Simulation summary

Compound, Symmetry, measured, Theory, Cell volume per atom [Å3/atom]
Ca2Ir2Ga, Immm, -, PET-OMAD-S (machine-learned potential), 19.9
Co2Ni7, P-31m, -, r²SCAN, 10.5
Co3Cu4, Imm2, -, r²SCAN, 11.2
"silver(II,III) oxide", P21/c, volume 12.84 Å³/atom (diffraction), GGA-PBEsol, 12.9